First-principles data

crystal  space group  case  theory  theoretical electronic band gap [eV]  expt.
K5H4Cl  Immm  -  SOGGA  3.44  -
LuTaS4  #15  uniaxial [001] strain of +0.5%  rVV10  0.50  -
titanium orthosilicate  #13  -  LAK  2.85  -
TaIrGe  F-43m  -  rSCAN  1.16  band gap 1.64 eV (cubic half-Heusler (LiAlSi-type), ceramic, 300 K, UV-vis diffuse reflectance)
ScInGaN3  #156  6 GPa  HSE06  2.88  -
SrMg2TeO6  #148  7.5 GPa  HSE06  5.37  -
AlSiP  #156  -  evGW0@PBEsol  1.63  -
HfAu2In  Fm-3m  -  HISS  0.00  -